At the PET-OMAD-S (machine-learned potential) level, γ′-TaCo3 (-1.5% [111] uniaxial strain) shows a volume of 11.4 Å³ per atom. In experiments on unstrained TaCo3 (Pm-3m), the volume is 12.36 Å³/atom (diffraction).
At the DFT-HSE06 level, Li2MnCl4 (space group I-42m) (+2.4% biaxial strain in (001), no Poisson relaxation) shows a computed band gap of 5.68 eV.
According to MACE-MPA-0 (machine-learned potential), Au4InSb3 (space group Cmmm) (+1.5% biaxial strain in the (010) plane, other dimensions held) has an energy relative to the unstrained cell of 5.018 meV/atom and a mean in-plane stress, positive in tension of 2.128 GPa.
According to DFT-HSE06, MoAg4 (space group I4/mmm) (on the lattice of MoPt4) (remark: doubtful) has a density of states within about 0.2 eV of the Fermi level of 0.328 states/eV per atom.
At the PET-OMat-S (machine-learned potential) level, vanadium dioxide (space group Cmcm) (+2.25% (001) biaxial strain) shows a volume of 12.9 Å³ per atom. As measured, unstrained VO2 (P21/c) has a volume of 9.84 Å³/atom (diffraction).
At the DFT-PBEsol level, KNi2Se2 (space group I4/mmm) shows an energy of formation of -0.53 eV per atom.
At the r2SCAN+rVV10 level, V4TiSSe9 (space group P3m1) (remark: doubtful) shows an energy of formation of -0.97 eV per atom.
At the DFT-PBEsol level, L10 NiFe (space group P4/mmm) (+2.25% uniaxial strain along [110]) (remark: without LO-TO splitting) shows a top optical phonon of 301 cm⁻¹.
At the DFT-PBEsol level, Sc4SiTe3 (space group Pm-3m) shows a density of states within about 0.2 eV of the Fermi level of 0.448 states/eV per atom, a shear modulus (Hill average) of 40.60 GPa, a Young's modulus (Hill average) of 103.3 GPa, an elastic constant C11 of 185.5 GPa, an elastic constant C12 of 20.59 GPa and an elastic constant C44 of 24.18 GPa.
At the DFT-HSE06 level, Ce2NOCl (space group P3m1) (P3m1 order with 100% unlike pairs) (remark: doubtful) shows a computed band gap of 1.72 eV.
According to BEEF-vdW, Ag2Bi2ZrO4Se2 (space group I4/mmm) has a mean electron mass of 0.24 electron masses.
At the evGW0@r2SCAN level, Bi2Sb4SeTe8 (space group Cm) (+3.6% biaxial strain in the (001) plane, other dimensions held) shows a computed band gap of 0.49 eV.
At the DFT (LDA) level, an atomically thin sheet of Ge2Bi2Se5 (+1% in-plane biaxial strain) shows an electron affinity of 5.23 eV.
At the optB88-vdW level, VCr7 (space group I4/mmm) (at 4 GPa) shows a density of states within about 0.2 eV of the Fermi level of 0.629 states/eV per atom.
At the DFT-PBEsol level, Sr2CoZnO2Se2 (space group P3m1) shows a volume of 19.7 Å³ per atom.
According to DFT (LDA), Zr2ZnC (space group P6_3/mmc) has a density of states within about 0.2 eV of the Fermi level of 0.786 states/eV per atom.
According to PET-MAD-S 1.6 (machine-learned potential), Cu2CdSnTe4 (space group Pmm2) has an energy of formation of -0.26 eV per atom.
At the DFT-r2SCAN level, Fr2NiH4 (space group I4/mmm) (on the lattice of Fr2PtH4) (remark: doubtful) shows a hole mass (harmonic mean over directions) of 7.751 m_e.
At the DFT-r2SCAN level, Sr2AgAuBi2 (space group P-4m2) (-2% [100] uniaxial strain) (remark: doubtful: the k-mesh, or the interpolation on it, may be too coarse) shows a density of states within about 0.2 eV of the Fermi level of 0.053 states/eV per atom.
According to TPSS, Sc3Ga (space group Immm) (remark: doubtful: it includes the strain energy of another functional's geometry) has an energy relative to the P63/mmc structure of -11.27 meV/atom.
At the MACE-MPA-0 (machine-learned potential) level, LaAu2Zn2 (space group I4/mmm) shows a bulk modulus of 77 GPa.
At the r2SCAN+SOC level, Sr2Pd3CuBi4 (space group P-4m2) shows a density of states within about 0.2 eV of the Fermi level of 0.431 states/eV per atom.
According to DFT-HSE06, Cs2NiH5 (space group P4/mmm) (remark: doubtful) has a computed band gap of 0.33 eV.
According to evGW0@PBEsol, aluminium selenide (space group Pna2_1) (at 1.5 GPa) has a computed smallest direct gap of 1.764 eV. Experiment gives Al2Se3 (wurtzite, P63mc) at ambient pressure a band gap of 3.1 eV (298 K).
According to MACE-MPA-0 (machine-learned potential), V7InN2 (space group P4/mmm) has a bulk modulus of 199 GPa.
According to DFT-r2SCAN, LuGa2Al4P7 (space group Imm2) (at 0.5 GPa) has a volume of 21.4 Å³ per atom.
At the DFT-r2SCAN level, AgCdAlTe3 (space group Cm) (+0.8% (001) biaxial strain) shows a mean electron mass of 0.12 electron masses.
According to OFR2, PbMoF6 (space group P312) (remark: doubtful: it includes the strain energy of another functional's geometry) has an energy of formation of -2.38 eV per atom.
At the DFT-HSE06 level, Ni3Sn-type Ni3In (+1.5% (0001) biaxial strain) shows a computed band gap of 0.00 eV. Measurements on unstrained Ni3In (P63/mmc) find a band gap of 0 eV (a metal, no gap).
At the DFT-r2SCAN level, SrCu2SiS4 (space group I-42m) shows a density of 3.905 g/cm³, a mean distance to the nearest neighbour of 2.293 Å, a lattice constant a of 6.213 Å, a lattice constant c of 8.174 Å and a mean distance from the S site to its 2 nearest neighbours of 2.254 Å. When SrCu2SiS4 (trigonal) is measured, the density is 3.825 g/cm³ (from X-ray cell).
At the DFT-r2SCAN level, Ti4Ir2Si3Ge (space group Immm) shows a density of states within about 0.4 eV of the Fermi level of 0.487 states/eV per atom and an energy relative to the Amm2 order of -1.058 meV/atom.
At the HSE06+D3 level, CCl3F3Si (space group C2/m) (at 3 GPa) shows a lattice constant a of 11.21 Å, a lattice constant b of 8.753 Å, a lattice constant c of 5.782 Å, a density of 2.385 g/cm³, a mean distance to the nearest neighbour of 1.660 Å and a shortest distance from Cl to its first shell of neighbours of 1.994 Å. In experiments on CCl3F3Si (C2/m), a = 11.644, b = 9.383, c = 6.227 Å (single crystal, single-crystal X-ray diffraction, on the paper's own axes).